Task: estimate the PBEsol result for Zr3VCN3 (space group P4/mmm) (remark: not the ground state).
Answer: calculated energy gap 0.00 eV

Task: estimate the evGW0@r2SCAN result for monoclinic Al4PAsSb2 (space group Cm) (ε_[001] = -3%, uniaxial).
Answer: calculated energy gap 1.49 eV

Q: What does GW (G0W0 from PBE) give for L10 AuCu (space group P4/mmm)?
A: The calculated energy gap is 0.00 eV.

Q: What does DD-RSH-CAM give for orthorhombic magnesium silicon nitride (space group Pna21) (ε_[001] = -0.8%, uniaxial)?
A: The calculated energy gap is 6.46 eV.
Experiment gives unstrained MgSiN2 (wurtzite-type superstructure, orthorhombic, Pna21) a band gap of 5.6 eV (powder, X-ray absorption and emission spectroscopy).

Task: estimate the HSE06 result for tetragonal BaTiO3 (space group P4mm) (+2.4% uniaxial strain along [110], other dimensions held).
Answer: calculated energy gap 3.08 eV
In experiments on unstrained BaTiO3 (perovskite, P4mm), the band gap is 3.3 eV (approximate).

Task: estimate the PBEsol+DMFT result for TiScBr6 (space group R-3).
Answer: calculated energy gap 0.60 eV

Q: What does mBEEF give for tetragonal Co2Pt2PdNi (space group P4mm) ((001) biaxial strain, ε = -1.5%)?
A: The calculated energy gap is 0.00 eV.

Q: What does HSE12 give for cubic MoMnFeAl (space group F-43m) (remark: doubtful)?
A: The calculated energy gap is 0.25 eV.

Q: What does HISS give for Mo3Te4 (space group R-3) (-1% uniaxial strain along [0001])?
A: The calculated energy gap is 0.00 eV.
As measured, unstrained Mo3Te4 (hR15, R-3) has a band gap of 0 eV (a metal, no gap).

Q: What does TASK give for trigonal silicon diselenide (space group P-3m1) ((0001) biaxial strain, ε = +0.75%)?
A: The calculated energy gap is 1.44 eV.
Experiment gives unstrained SiSe2 (phase not stated) a band gap of 2.4 eV.

Q: What does PBEsol+DMFT give for MnGa (space group I-4m2) (remark: not the ground state)?
A: The calculated energy gap is 0.00 eV.

Task: estimate the r2SCAN result for tetragonal MnNi2In3 (space group P4/mmm) (at 4.5 GPa).
Answer: calculated energy gap 0.00 eV